Computed values

Calculations on a two-dimensional (2D) nanosheet of Al4InGaTe3Se3 with PBEsol yield an ionization potential of 5.62 eV.
With rSCAN, we obtain for a two-dimensional (2D) nanosheet of SnGeS2 (remark: doubtful: it relaxed to a cell whose proportions differ from the given one's by over 8%) an ionization potential of 5.13 eV.
Calculations on the (010) surface plane of mohite (dicopper tin trisulfide) (5.7-Å-thick slab) with PBE yield an ionization potential of 4.96 eV. As measured, Cu2SnS3 (Cc) has an ionisation energy of 5.18 eV (powder, photoemission yield spectroscopy).
With r2SCAN, we obtain for the (010) surface plane of HfZrO4 (HZO) [P2_1/m] (7.1-Å-thick slab) an ionization potential of 6.08 eV.
With PBE, we obtain for In3AlN4(11-20) surface [P3m1] (3.4-Å-thick slab) an ionization potential of 5.64 eV.
With PBE, we obtain for the (001) surface of KAgSiO3 [C2/c] (7.5 Å film) an ionization potential of 5.04 eV.
With PBEsol, we obtain for GeSiP2(010) surface [Cm] (6.9-Å-thick slab) an ionization potential of 5.00 eV.
With LDA, we obtain for a sheet of ZrSnS4 [P2/m] (2 layers) an ionization potential of 6.72 eV.
With PBEsol, we obtain for BeZnO2(110) surface [I-42d] (6.0-Å-thick slab) an ionization potential of 6.32 eV.
Calculations on Al4AsSb3(11-20) surface [R3m] (8.5-Å-thick slab) with PBEsol yield an ionization potential of 4.99 eV.
Calculations on CdZn2S2Se(100) surface [Imm2] (3.9-Å-thick slab) with AM05 yield an ionization potential of 5.84 eV.
With HSE06, we obtain for a two-dimensional (2D) nanosheet of MoO2 (molybdenum dioxide) an ionization potential of 7.36 eV.